Calculated properties

Q: What does Stillinger-Weber (force field) give for HgZn₂S₃ (space group P6₃mc)?
A: The G_Hill is 27.04 GPa, the modulus of elasticity (Hill average) is 73.43 GPa, the elastic stiffness coefficient c11 is 128.0 GPa, the elastic stiffness coefficient c12 is 66.81 GPa, the elastic stiffness coefficient c13 is 64.36 GPa and the elastic stiffness coefficient c33 is 127.3 GPa.

Q: What does PBE+U give for Ruddlesden–Popper Sr₂FeO₃F?
A: The mean atomic volume is 14.5 Å³ per atom.
In the lab, it shows a volume of 14.05 Å³/atom (293 K, diffraction).

Q: What does PBEsol give for ordered W₀.₅Mo₀.₅Si₂ (space group C2/m) ((001) in-plane biaxial strain of -4.5%)?
A: The mean atomic volume is 12.5 Å³ per atom.

Task: estimate the PBEsol result for CaCO3 (space group Pnma).
Answer: mean atomic volume 12.3 Å³ per atom
Measurements on it find a volume of 11.36 Å³/atom (diffraction).

Task: estimate the PBEsol result for Ta3CN2 (space group Pmm2) (-0.8% uniaxial strain along [100]).
Answer: mean atomic volume 11.4 Å³ per atom

Q: What does PBEsol give for Pt₃Cd (space group Pm-3m)?
A: The DOS near E_F (about ±0.2 eV) is 0.982 states/eV per atom, the G_Hill is 63.99 GPa, the modulus of elasticity (Hill average) is 175.4 GPa, the elastic stiffness coefficient c11 is 278.7 GPa, the elastic stiffness coefficient c12 is 198.5 GPa and the elastic stiffness coefficient c44 is 87.58 GPa.

Q: What does PET-MAD-S 1.6 (machine-learned potential) give for ZnTiBr₆ (space group R-3) (remark: without LO-TO splitting)?
A: The top zone-centre optical mode is 232 cm⁻¹.

Q: What does r2SCAN give for ordered WGe₀.₂₅Si₁.₇₅ (space group Amm2)?
A: The cell parameter a is 9.128 Å, the cell length b is 4.562 Å, the length of lattice vector c is 7.849 Å, the D_calc is 10.21 g/cc, the mean nearest-neighbour distance is 2.592 Å and the shortest Si nearest-neighbour distance is 2.578 Å.

Q: What does PBE give for RbFe2S3 (space group Cmcm) (+1.6% uniaxial strain along [100], other dimensions held)?
A: The magnetic moment is 0.17 Bohr magnetons per atom.

Q: What does r2SCAN give for cubic Laves phase Au₂Na?
A: The mean atomic volume is 20.2 Å³ per atom.
When it is measured, the volume is 20.16 Å³/atom (diffraction).

Task: estimate the PBE result for GaAlO₃ (space group R32) (remark: doubtful).
Answer: hole effective mass m_h* harmonically averaged over directions 1.532 mₑ

Q: What does optB86b-vdW give for ordered MoSe₁.₅Te₀.₅ (space group P-3m1)?
A: The mean atomic volume is 21.6 Å³ per atom.

Q: What does LDA give for ordered W₀.₇₅Mo₀.₂₅S₁.₅Se₀.₅ (space group Imm2) (+2% biaxial (010) strain at constant perpendicular cell length)?
A: The hole effective mass m_h* harmonically averaged over directions is 0.649 mₑ, the strain energy E_s is 12.85 meV/atom and the average of the two in-plane principal stresses (tension taken as positive) is 5.589 GPa.

Task: estimate the PBE+U result for Ca₂MnB₂O₆ (space group P2₁/c).
Answer: formation enthalpy -3.00 eV per atom

Task: estimate the PBEsol result for Al (space group Fm-3m).
Answer: cell parameter a 4.019 Å, D_calc 2.761 g/cc and mean nearest-neighbour distance 2.842 Å
Experimentally, it has a = 4.05 Å (pure aluminum) and a density of 2.7 g/cm³ (cast).

Q: What does PET-OMat-S (machine-learned potential) give for V₃Cr₃Ga₂ (space group Pmm2)?
A: The formation enthalpy is -0.11 eV per atom.

Q: What does PBE+D3(BJ) give for ordered W₀.₇₅Mo₀.₂₅S₀.₅Se₁.₅ (space group P3m1) (under uniaxial strain of +1.2% in the [11-20] direction)?
A: The mean lateral strain ε_lat is -0.207 %.

Task: estimate the HSE06 result for 4H-SiC (space group P63mc) (-1.6% biaxial strain in the (11-20) plane).
Answer: calculated direct band gap 4.435 eV
When unstrained SiC (3C, F-43m) is measured, the smallest direct gap is 6.0 eV (298 K).

Task: estimate the rev-vdW-DF2 result for Al₃Fe (space group Pm-3m) ((110) in-plane biaxial strain of -2.4%) (remark: doubtful).
Answer: DOS near E_F (about ±0.2 eV) 0.707 states/eV per atom, average v_F 3.727 10⁵ m/s, strain energy E_s 13.12 meV/atom and average of the two in-plane principal stresses (tension taken as positive) -6.549 GPa

Task: estimate the PBEsol result for MnFeNi₆ (space group P4/mmm) ((001) in-plane biaxial strain of -0.5%).
Answer: DOS near E_F (about ±0.2 eV) 0.783 states/eV per atom, DOS spin polarization near E_F -30.30 %, maximum spin magnetic moment on a single atom 3.218 μ_B, strain energy E_s 0.532 meV/atom and average of the two in-plane principal stresses (tension taken as positive) -1.446 GPa

Task: estimate the r2SCAN result for Cu₃Se₂ (space group Cmm2) ((001) in-plane biaxial strain of -2.4%).
Answer: maximum first-shell bond length around copper 2.593 Å and (001) out-of-plane strain 3.067 %

Q: What does PBE give for TaNbC2 (space group P-6m2) (+2.4% biaxial strain in the (11-20) plane, other dimensions held)?
A: The DOS near E_F (about ±0.2 eV) is 0.892 states/eV per atom, the average v_F is 3.163 10⁵ m/s, the strain energy E_s is 28.89 meV/atom and the average of the two in-plane principal stresses (tension taken as positive) is 15.69 GPa.

Q: What does PBE give for In₅Sb₄Bi (space group I-4m2) (remark: without LO-TO splitting)?
A: The top zone-centre optical mode is 168 cm⁻¹.

Q: What does r2SCAN give for ordered Sn₀.₂₅Ge₀.₂₅Si₀.₅O₂ (space group Pm) ((100) in-plane biaxial strain of -0.75%)?
A: The strain energy E_s is 1.600 meV/atom and the average of the two in-plane principal stresses (tension taken as positive) is -3.430 GPa.

Task: estimate the SevenNet-l3i5 (machine-learned potential) result for CuZnO2 (space group P-4m2).
Answer: bulk modulus 127 GPa

Q: What does PBEsol give for ordered W₀.₈Mo₀.₂N (space group P-6m2) ((0001) in-plane biaxial strain of -0.8%)?
A: The average of the two in-plane principal stresses (tension taken as positive) is -5.720 GPa.

Q: What does PBEsol give for TiPdGe (space group P-62m) (using the TiCoGe cell parameters)?
A: The calculated band-gap energy is 0.00 eV.

Task: estimate the r2SCAN result for Mn₂SnS₄ (space group Cmmm) (+2.4% biaxial (001) strain at constant perpendicular cell length).
Answer: magnetic moment 0.00 Bohr magnetons per atom

Task: estimate the HSE06@PBE result for a sheet of SrBi₂O₄ (+1.5% in-plane biaxial strain).
Answer: E_vac − E_VBM 5.87 eV

Task: estimate the PBE+D3(BJ) result for Sn₃S₅Se (space group P3m1) ((0001) in-plane biaxial strain of +1.5%).
Answer: calculated direct band gap 1.127 eV

Q: What does GFN1-xTB (tight binding) give for ordered Ge₀.₂₅Si₀.₇₅C (space group P3m1) ((0001) in-plane biaxial strain of +0.75%)?
A: The calculated direct band gap is 3.431 eV.

Q: What does PBEsol give for LaAl₂GaO₆ (space group R3) (using the InAl₂GaO₆ cell parameters)?
A: The mean nearest-neighbour distance is 1.926 Å and the mean distance d_avg of the 6 nearest atoms from the La site is 2.469 Å.